Tb4FeGa12 (Im-3m): theory against experiment

Volume. Calculations give 18.38 Å³/atom with r²SCAN. In the lab it is 18.45 Å³/atom (298 K, diffraction).